* tetragonal BaLa<sub>2</sub>Ta<sub>2</sub>N<sub>6</sub> (I4/mmm): r²SCAN (remark: without LO-TO splitting) highest-frequency Γ mode without LO–TO splitting 796 cm^-1
* scheelite-type potassium perrhenate: r²SCAN (remark: without LO-TO splitting) highest-frequency Γ mode without LO–TO splitting 998 cm^-1
* rhombohedral Y(HCO<sub>2</sub>)<sub>3</sub> (yttrium(III) formate) (R3m): r²SCAN (remark: without LO-TO splitting) highest-frequency Γ mode without LO–TO splitting 3068 cm^-1
* orthorhombic Cs<sub>2</sub>P<sub>2</sub>S<sub>6</sub> (Immm): r²SCAN+rVV10 (remark: without LO-TO splitting) highest-frequency Γ mode without LO–TO splitting 663 cm^-1
* Cs2Mn3Te4 (Ibam): r²SCAN+rVV10 (remark: without LO-TO splitting) highest-frequency Γ mode without LO–TO splitting 212 cm^-1
* HfV2Ga4 (I4/mmm): r²SCAN (remark: without LO-TO splitting) highest-frequency Γ mode without LO–TO splitting 308 cm^-1
* orthorhombic MnSeO<sub>4</sub> (manganese selenate) (Cmcm): r²SCAN+U (remark: without LO-TO splitting) highest-frequency Γ mode without LO–TO splitting 932 cm^-1
* triclinic AgNi<sub>2</sub>TeO<sub>6</sub> (P1): r²SCAN+U (remark: without LO-TO splitting) highest-frequency Γ mode without LO–TO splitting 673 cm^-1
* Ba3PtAl10O20 (C2/m): r²SCAN (remark: without LO-TO splitting) highest-frequency Γ mode without LO–TO splitting 939 cm^-1
* tetragonal CaBi<sub>2</sub>S<sub>2</sub>F<sub>4</sub> (I4/mmm): r²SCAN (remark: has imaginary modes; without LO-TO splitting) highest-frequency Γ mode without LO–TO splitting 391 cm^-1
* hexagonal CoAuS<sub>2</sub> (P6<sub>3</sub>/mmc): r²SCAN (remark: without LO-TO splitting) highest-frequency Γ mode without LO–TO splitting 437 cm^-1
* tetragonal spinel LiZnNbO4 (P4322): r²SCAN (remark: without LO-TO splitting) highest-frequency Γ mode without LO–TO splitting 810 cm^-1; vs measured: highest zone-centre phonon 816.1 cm⁻¹ (powder, Raman at room temperature)